Calculated properties

At the PET-OMAD-S (machine-learned potential) level, Cd3Hg2Se5 (cadmium mercury selenide) (Imm2, No. 44) shows an average volume per atom of 28.4 Å3/atom.
According to r²SCAN+rVV10, tungsten(IV) sulfide (P-6m2, No. 187) (at 3 GPa) has a hole conductivity effective mass (directional harmonic mean) of 0.790 m₀. Measurements on WS2 (single layer, P63/mmc) find a hole mass of 0.4 m_e (monolayer, film, 110 K, ARPES).
According to HSE06+D3(BJ), HfZrTiTe6 (hafnium zirconium titanium telluride) (Cm, No. 8) (-1% uniaxial strain along [010]) has a calculated electronic band gap of 0.00 eV.
At the BEEF-vdW level, CoKC4O4 (I-4, No. 82) shows a calculated electronic band gap of 3.69 eV.
According to r2SCAN meta-GGA, intermetallic Fe4NiGa2 (R-3m, No. 166) (-0.75% biaxial strain in the (0001) plane) has an average volume per atom of 11.9 Å3/atom.
According to SevenNet-l3i5 (machine-learned potential), KAgO2 (potassium silver oxide) (C2/c, No. 15) has a formation enthalpy of -0.67 eV per atom.
According to r²SCAN+D3(BJ), TaPt3Se8 (tantalum platinum selenide) (C2/m, No. 12) has a minimum first-shell coordination distance d_min of Ta of 2.570 angstrom and a longest center-to-vertex distance in the Ta coordination polyhedron of 2.608 angstrom.
According to HSE06 hybrid DFT, TiLi2Na2S2O2 (C2/m, No. 12) (at 12 GPa) has an optical absorption threshold at 10 per micron of 2.497 eV, a R(589 nm) of 22.78 %, a n(589 nm) of 2.804, an Im(ñ) at 589 nm of 0.232, a n(193 nm) of 1.914 and an Im(ñ) at 193 nm of 1.004.
According to DFT (PBEsol), marcasite-type nickel diarsenide (+2.25% biaxial strain in the (001) plane) has an average volume per atom of 16.4 Å3/atom. When unstrained NiAs2 (Pnnm) is measured, the volume is 16.29 Å³/atom (diffraction).
According to DFT-LDA, intermetallic Ti7In (Cmmm, No. 65) (at 3 GPa) has an electronic density of states near the Fermi level (within about 0.2 eV) of 1.375 states/eV per atom.
At the DFT (PBEsol) level, intermetallic NbCo3Ti2 (P4/mmm, No. 123) shows an average volume per atom of 12.9 Å3/atom.
According to HSE06 hybrid DFT, silicon(IV) oxide (I4/m, No. 87) has a calculated electronic band gap of 8.49 eV. Experimentally, SiO2 (quartz, P3121) has a band gap of 9.0 eV (approximate).
At the r2SCAN meta-GGA level, BaAgCrTe3 (barium silver chromium telluride) (P2_1/m, No. 11) (spins ferromagnetic) shows a calculated electronic band gap of 0.17 eV.
According to MS0, Be2ZnS2Se (Cmc21) (remark: doubtful: it includes the strain energy of another functional's geometry) has a formation enthalpy of -1.01 eV per atom.
At the r2SCAN meta-GGA level, HoNi3B2 (P6/mmm) (remark: not the ground state; doubtful) shows an electronic density of states near the Fermi level (within about 0.2 eV) of 1.287 states/eV per atom.
At the DFT-LDA level, Si3GeC4 (Cm, No. 8) (Cm order with 38% unlike pairs) shows a calculated electronic band gap of 2.24 eV.
At the DFT (PBEsol) level, KBaSb (potassium barium antimonide) (F-43m, No. 216) shows a low-frequency dielectric constant of 9.8.
At the BEEF-vdW level, intermetallic Co4Pd3Ni3 (P3m1, No. 156) (+2% uniaxial strain along [11-20], other dimensions held) shows an electronic density of states near the Fermi level (within about 0.2 eV) of 1.179 states/eV per atom, a spin polarisation of the electronic states near the Fermi level of -72.18 % and a maximum spin magnetic moment on a single atom of 1.864 Bohr magnetons.
At the HSE06+D3 level, C7H8N4Te (P2_1, No. 4) (-3% biaxial strain in the (010) plane, other dimensions held) shows a calculated electronic band gap of 2.38 eV.
At the MN15-L level, C14 Co2Ta (P6_3/mmc, No. 194) shows an electronic density of states near the Fermi level (within about 0.4 eV) of 1.332 states/eV per atom.
At the DFT (PBEsol) level, Mg3Nb2O8 (magnesium niobium oxide) (C2/m, No. 12) (-1% uniaxial strain along [100]) shows an optical absorption threshold at 10 per micron of 4.856 eV, a R(589 nm) of 13.06 %, a n(589 nm) of 2.132, an Im(ñ) at 589 nm of 0.000, a n(193 nm) of 2.280 and an Im(ñ) at 193 nm of 1.006.
According to DFT-LDA, L12 Rh3Ti (+3.6% biaxial strain in the (110) plane, other dimensions held) (remark: doubtful: the k-mesh, or the interpolation on it, may be too coarse) has an electronic density of states near the Fermi level (within about 0.2 eV) of 1.079 states/eV per atom.
At the DFT (PBEsol) level, RhNi7 (Fm-3m) shows a polycrystalline longitudinal sound velocity of 6.187 km/s, a transverse acoustic velocity vT in polycrystalline form of 3.333 km/s and a Debye temperature from elastic constants of 499.8 K.
At the r2SCAN meta-GGA level, MgAg2GeTe4 (Ama2) shows a formation enthalpy of -0.33 eV per atom.
According to MACE-MPA-0 (machine-learned potential), TiCuPt3Al (Amm2) has a softest optical mode frequency at q = 0 (negative if unstable) of -33.11 cm⁻¹.
According to N12-SX, C2ClNO (P-1, No. 2) has a calculated electronic band gap of 5.12 eV.
At the rev-vdW-DF2 level, WPbS2Se2 (P-3m1, No. 164) (on the lattice of SnWS2Se2) shows an electronic density of states near the Fermi level (within about 0.2 eV) of 0.393 states/eV per atom.
According to HISS, intermetallic MoRu8 (I4/mmm, No. 139) has a calculated electronic band gap of 0.00 eV.
At the DFT-LDA level, C3H5N9 (P-1, No. 2) shows an electron effective mass m* of 2.39 m₀.
At the r2SCAN meta-GGA level, disilver oxide (R-3m, No. 166) (+3.6% biaxial strain in the (0001) plane, other dimensions held) shows an average nearest-neighbor distance of 2.346 angstrom, a minimum first-shell coordination distance d_min of O of 2.325 angstrom and a longest center-to-vertex distance in the O coordination polyhedron of 2.388 angstrom.
At the HSE06 hybrid DFT level, intermetallic Ti5MoCu4 (P4/mmm, No. 123) (on the lattice of Ti5MoRu4) shows a total magnetic moment per atom of 0.41 μ_B/atom.
At the r2SCAN meta-GGA level, SrBi2SnO6 (R3) (-0.8% biaxial strain in the (10-10) plane) (remark: doubtful) shows a hole conductivity effective mass (directional harmonic mean) of 4.328 m₀.